Calculated properties

| Formula | Space group | Case | measured | Functional | Average volume per atom [Å^3/atom] |
|---|---|---|---|---|---|
| Bi2 Pd1 Pt2 | R-3m, No. 166 | +2% biaxial strain in the (0001) plane | - | SevenNet-0 (machine-learned potential) | 22.4 |
| Cu2 Ge1 Mg1 Se4 | I-42m, No. 121 | - | - | HSE06 | 22.8 |
| PdNiAgIn2 | P3m1 | at 12 GPa | - | LAK | 17.7 |
| BeO | P42/mnm | at 10 GPa | BeO (P42/mnm) at ambient pressure: volume = 6.97 Å³/atom (diffraction) | WC | 7.0 |
| Ag1 Pd1 Pt1 Sb1 | F-43m, No. 216 | - | - | HISS+SOC | 17.0 |
| Pt3Sn2Pb | R32 | - | - | PBEsol | 20.6 |
| InPd | P63/mmc | - | - | PBEsol | 19.8 |
| Sb₂S₃ (antimony(III) sulfide) | R-3m, No. 166 | - | Sb2S3 (Pnma): volume = 24.38 Å³/atom (293 K, diffraction) | r2SCAN+D3(BJ) | 24.2 |
| Ca1 Si1 Zn1 | Cmcm, No. 63 | - | - | SG4 | 20.4 |
| Y₂O₂Te (yttrium oxytelluride) | I4/mmm, No. 139 | at 5 GPa | - | PET-MAD-S 1.6 (machine-learned potential) | 18.0 |
| Al2 S1 Te2 | Imm2, No. 44 | - | - | SCAN | 29.3 |
| β-diantimony trioxide | - | - | volume = 16.50 Å³/atom (diffraction) | LDA | 15.9 |